How well do first-principles methods describe RbFe2As2 (I4/mmm)?

Lattice constant c
- calculated, DFT-PBEsol: 14.52 Å
- calculated, DFT (r2SCAN): 15.46 Å
- expt.: 14.464 Å (tetragonal ThCr2Si2 type, 300 K, powder X-ray diffraction)
- expt.: 14.45 Å (single crystal, X-ray diffraction)
- expt.: 14.46 Å (tetragonal ThCr2Si2 type, single crystal, 300 K, four-circle X-ray diffraction)

Band gap
- calculated, hybrid DFT (HSE06): 0.00 eV
- calculated, DFT-PBEsol: 0.00 eV
- calculated, PBEsol+DMFT: 0.00 eV
- calculated, DFT (r2SCAN): 0.15 eV
- calculated, r2SCAN+rVV10: 0.00 eV
- calculated, DFT-PBE: 0.00 eV
- expt.: 0 eV (a metal, no gap)

Lattice constant a
- calculated, DFT (r2SCAN): 3.637 Å
- calculated, DFT-PBEsol: 3.693 Å
- expt.: 3.871 Å (tetragonal ThCr2Si2 type, 300 K, powder X-ray diffraction)
- expt.: 3.872 Å (tetragonal ThCr2Si2 type, single crystal, 300 K, four-circle X-ray diffraction)